{"compound": "AlB2N3", "space_group": "Pm", "system": "neutral vacancy on the Al sublattice (site 1 of 2), periodic cell with 48 atoms", "method": "r²SCANh", "remark": "doubtful", "computed largest gap near EF [eV]": 1.913}
{"compound": "GaInO3 II", "method": "DD-RSH-CAM", "computed largest gap near EF [eV]": 4.401, "computed energy gap between occupied and unoccupied states [eV]": 4.401, "experiment": "GaInO3 (β-Ga2O3 type, C2/m): band gap = 3.3 eV (approximate)"}
{"compound": "Pb4S2SeTe", "space_group": "C2", "method": "HSE06", "computed largest gap near EF [eV]": 0.905, "computed energy gap between occupied and unoccupied states [eV]": 0.905}
{"compound": "GeHfN4Si", "space_group": "I212121", "system": "neutral vacancy on the Ge sublattice, periodic cell with 28 atoms", "method": "HSE06", "remark": "doubtful: the cell, or its vacuum, may be too small for this result", "computed largest gap near EF [eV]": 2.363, "computed energy gap between occupied and unoccupied states [eV]": 1.008, "net spin magnetisation per cell [μB]": 2, "maximum local spin moment [μB]": 0.540}
{"compound": "Bi2S2Se", "space_group": "Immm", "system": "As atom occupying a Se lattice site, 20% As substitution", "method": "HSE06", "remark": "doubtful: the cells may differ in a second way, such as a distortion that only some of them made, so their differences needn't come from the stated change", "computed largest gap near EF [eV]": 0.993, "computed energy gap between occupied and unoccupied states [eV]": 0.993}
{"compound": "ordered CdSe0.125Te0.875", "space_group": "P3m1", "system": "Cl atom occupying a Se lattice site, 1-in-4 replacement", "method": "r²SCAN", "remark": "doubtful: the moment doesn't fit the electron count, so bands are partly filled on this k-mesh", "computed largest gap near EF [eV]": 0.750, "computed energy gap between occupied and unoccupied states [eV]": 0.000}
{"compound": "cinnabar (mercury sulfide)", "system": "vanadium atom occupying a Hg lattice site, 1-in-12 replacement", "method": "HSE06", "remark": "doubtful", "computed largest gap near EF [eV]": 1.503, "experiment": "undoped HgS (P3121): band gap = 2.0 eV (red form)"}
{"compound": "Hg2Zn4S3Se3", "space_group": "P1", "system": "Cd substituting for Zn (site 2 of 4), 1 in 8", "method": "r²SCAN", "computed largest gap near EF [eV]": 0.864, "computed energy gap between occupied and unoccupied states [eV]": 0.864}
{"compound": "SSeW", "space_group": "Pnma", "system": "neutral vacancy on the S sublattice, periodic cell with 24 atoms", "method": "DD-r²SCANH", "computed largest gap near EF [eV]": 0.982, "computed energy gap between occupied and unoccupied states [eV]": 0.982, "experiment": "SSeW (P3m1): optical gap = 1.84 eV (film, 1 layer, photoluminescence band centre)"}
{"compound": "AuBr3Rb4", "space_group": "Cmmm", "method": "LDA", "computed largest gap near EF [eV]": 3.193, "computed energy gap between occupied and unoccupied states [eV]": 3.193}
{"compound": "X1-lanthanum oxyorthosilicate", "method": "DD-PBE0", "computed largest gap near EF [eV]": 7.200, "computed energy gap between occupied and unoccupied states [eV]": 7.200, "experiment": "optical gap = 4.94 eV (undoped, indirect Tauc plot, diffuse reflectance)"}
{"compound": "enargite-type copper selenophosphate", "method": "HSE06", "computed largest gap near EF [eV]": 1.295, "computed energy gap between occupied and unoccupied states [eV]": 1.295, "experiment": "band gap = 1.35 eV (optical band gap)"}
{"compound": "AgBaTbTe3", "space_group": "Cmcm", "method": "revPBE0", "remark": "not the ground state", "computed largest gap near EF [eV]": 2.333, "computed energy gap between occupied and unoccupied states [eV]": 2.333, "maximum local spin moment [μB]": 6.010}
{"compound": "Sr6GeO8", "space_group": "Fm-3m", "method": "CAM-B3LYP", "computed largest gap near EF [eV]": 6.083, "computed energy gap between occupied and unoccupied states [eV]": 6.083}
{"compound": "3R delafossite CuO2Y", "system": "W atom occupying a Cu lattice site, 1-in-13 replacement", "method": "BLYP", "computed largest gap near EF [eV]": 0.933, "computed energy gap between occupied and unoccupied states [eV]": 0.000, "experiment": "undoped CuO2Y (phase not stated): optical gap = 3.5 eV"}
{"compound": "CdGa5Al5O16", "space_group": "Cm", "system": "neutral O vacancy (site 4 of 12), 27-atom cell", "method": "HSE06", "computed largest gap near EF [eV]": 2.448, "computed energy gap between occupied and unoccupied states [eV]": 2.448}